DFT results

Mn5Br6Cl6 in P1, No. 1
functional: r2SCAN+rVV10
volume: 25.1 Å³/atom

LuTl3 in Pm-3m
functional: r2SCAN
volume: 25.9 Å³/atom
measured: volume 24.94 Å³/atom (diffraction)

CsTiF4 in P4/nmm, No. 129
functional: r2SCAN
volume: 17.1 Å³/atom
measured: volume 16.91 Å³/atom (diffraction)

ordered Cs2ZnTe0.5S1.5 in Cm, No. 8
functional: r2SCAN+rVV10
volume: 33.9 Å³/atom

FeInIrO6 in P3, No. 143
functional: r2SCAN+U
volume: 11.3 Å³/atom

Na6Si2O7 in P1, No. 1
functional: r2SCAN
volume: 13.7 Å³/atom

CsPdSn4 in I4/mcm, No. 140
functional: r2SCAN
volume: 33.2 Å³/atom

Li2CoInO4 in P4_122, No. 91
functional: r2SCAN+U
volume: 9.5 Å³/atom